First-principles data

As measured, PbSe0.5Te0.5 (alloy, Fm-3m) has a band gap of 0.3 eV (300 K, optical gap). Within HSE06@PBE, Pb₂SeTe [R3̄m] is found to have a theoretical smallest direct gap of 0.960 eV.
A (1 0 0) slab of Ge₂Si₃ [C2/m] (17.1 Å film, hydrogen-capped) was studied in HSE06@PBE, where its theoretical smallest direct gap equals 1.478 eV.
Experimentally, bulk Bi2Te3 (R-3m) has a smallest direct gap of 0.18 eV. A freestanding sheet of bismuth telluride (Bi₂Te₃) [R3̄m] (2 layers) was studied in PBE+D3(BJ), where its theoretical smallest direct gap equals 0.598 eV.
As measured, bulk Si (Fd-3m) has a smallest direct gap of 3.48 eV. Within HSE, a (1 1 1) slab of diamond cubic silicon [Fd3̄m] (15.7 Å film, hydrogen-capped) is found to have a theoretical smallest direct gap of 2.386 eV.
Within PBE+D3(BJ), a sheet of Bi2Sb4Te9 [C2/m] (2 layers) is found to have a theoretical smallest direct gap of 0.453 eV.
Measurements on bulk As2Se3 (phase not stated) find a smallest direct gap of 2.2 eV (single crystal, optical absorption and photoconduction). A freestanding sheet of arsenic triselenide (As₂Se₃) [C2/m] (1 layer) was studied in LDA, where its theoretical smallest direct gap equals 0.874 eV.
A (1 0 0) slab of HZO (HfZrO₄) [C2/m] (5.9 Å film) was studied in GGA-PBEsol (remark: doubtful: the cells may differ in a second way, such as a distortion that only some of them made, so their differences needn't come from the stated change), where its theoretical smallest direct gap equals 4.030 eV.
Within GGA-PBE, a (1 1 0) slab of Pb₅S₂Se₃ [C2/m] (8.2 Å film) is found to have a theoretical smallest direct gap of 1.064 eV.
Experiment gives NbNO (P21/c) an optical gap of 2.1 eV (at an unstated temperature, on a film). Within GGA-PBEsol, a (1 1 0) slab of NbNO [I4₁md] (9.7 Å film) is found to have a theoretical smallest direct gap of 1.639 eV.
Within GGA-PBEsol, the (001) surface of ScAlN2 [I41/amd] (4.2 Å film) is found to have a theoretical smallest direct gap of 1.084 eV.
Experimentally, SnO2 (P42/mnm) has a band gap of 3.6 eV (bulk). Within HSE06@PBE, rutile tin dioxide is found to have a theoretical smallest direct gap of 2.830 eV.
Within HSE06@PBE, a film with its surfaces parallel to the (001) planes of lead selenide (PbSe) (about 9 Å thick, with Ge for the outermost Pb) is found to have a theoretical smallest direct gap of 1.085 eV.